{"compound": "Cs3Nb2AsSe11", "space_group": "Cc", "method": "HSEsol", "calculated Eg (direct) [eV]": 2.05}
{"compound": "nickel orthoborate (Ni3(BO3)2)", "space_group": "Pnnm", "method": "HSEsol", "calculated Eg (direct) [eV]": 4.83}
{"compound": "yttrium gallium garnet (Y3Ga5O12)", "system": "geometry optimized with r2SCAN", "method": "G₀W₀@r2SCAN", "calculated Eg (direct) [eV]": 6.04, "observed": "optical gap = 5.93 eV (8 K, host exciton peak)"}
{"compound": "CsSnI3", "space_group": "Pnma", "method": "B3LYP", "remark": "it relaxed far from the starting structure", "calculated Eg (direct) [eV]": 2.02}
{"compound": "ruthenium(IV) oxide (RuO2)", "space_group": "P42/mnm", "method": "r2SCAN0", "calculated Eg (direct) [eV]": 2.10}
{"compound": "beta-HfB2O5", "method": "r2SCAN0", "calculated Eg (direct) [eV]": 7.59}
{"compound": "cesium antimony iodide (Cs3Sb2I9)", "space_group": "P-3m1", "system": "lattice parameters and atomic positions from r2SCAN+rVV10", "method": "G₀W₀@PBE", "calculated Eg (direct) [eV]": 2.30}
{"compound": "LiBa4Ga5Se12", "space_group": "P-421c", "system": "lattice parameters and atomic positions from r2SCAN+rVV10", "method": "HSE06 with spin-orbit coupling", "calculated Eg (direct) [eV]": 2.80}
{"compound": "1:2 ordered perovskite barium magnesium tantalate", "method": "LDA", "calculated Eg (direct) [eV]": 3.47}
{"compound": "rhombohedral bismuth telluride", "space_group": "R-3m", "system": "lattice parameters and atomic positions from r2SCAN+rVV10", "method": "HISS", "calculated Eg (direct) [eV]": 1.00, "observed": "smallest direct gap = 0.18 eV"}
{"compound": "vacancy-ordered double perovskite Cs2SnBr6", "space_group": "Fm-3m", "method": "r2SCAN", "calculated Eg (direct) [eV]": 1.82}
{"compound": "rock salt rubidium bromide", "space_group": "Fm-3m", "method": "r2SCANh", "calculated Eg (direct) [eV]": 5.52, "observed": "band gap = 7.4 eV (rocksalt)"}
{"compound": "titanium tetrabromide (TiBr4)", "space_group": "Pa-3", "method": "r2SCAN", "calculated Eg (direct) [eV]": 3.06}
{"compound": "spinel magnesium chromite", "method": "PBE0", "calculated Eg (direct) [eV]": 5.54, "observed": "MgCr2O4 (Fd-3m): band gap = 3.47 eV (nanostructure, UV-vis absorbance)"}
{"compound": "chalcopyrite AGSe", "space_group": "I-42d", "method": "LAK", "calculated Eg (direct) [eV]": 1.14, "observed": "band gap = 1.83 eV"}
{"compound": "Nd4InSbS9", "space_group": "P43212", "method": "r2SCANh", "remark": "4f levels left out", "calculated Eg (direct) [eV]": 3.18}
{"compound": "Cs2HgSn3S8", "space_group": "P212121", "system": "lattice parameters and atomic positions from r2SCAN+rVV10", "method": "G₀W₀@HSE06", "calculated Eg (direct) [eV]": 3.30, "observed": "band gap = 2.72 eV (orthorhombic)"}
{"compound": "CdCl2-type ferrous chloride", "method": "r2SCAN+D3", "remark": "D3 may have made this false", "calculated Eg (direct) [eV]": 0.78}
{"compound": "NaBrO3", "space_group": "P213", "method": "rev-vdW-DF2", "calculated Eg (direct) [eV]": 4.40}
{"compound": "pyrite-type osmium ditelluride", "system": "geometry optimized with r2SCAN", "method": "HSE06 with spin-orbit coupling", "calculated Eg (direct) [eV]": 0.33}
{"compound": "Sr2ZnSn2OS6", "space_group": "P-421m", "method": "HSE06, corrected for spin-orbit coupling", "calculated Eg (direct) [eV]": 3.18, "observed": "band gap = 3.52 eV (tetragonal)"}
{"compound": "Li3NiCoMnO6", "space_group": "C2", "method": "optB86b-vdW", "calculated Eg (direct) [eV]": 0.78}
{"compound": "1T-zirconium diselenide", "space_group": "P-3m1", "system": "lattice parameters and atomic positions from r2SCAN+rVV10", "method": "QSGW with the vertex", "calculated Eg (direct) [eV]": 2.08, "observed": "smallest direct gap = 1.61 eV"}
{"compound": "NbBr5", "space_group": "P-1", "system": "on the r2SCAN+rVV10 structure", "method": "evGW0", "calculated Eg (direct) [eV]": 3.37}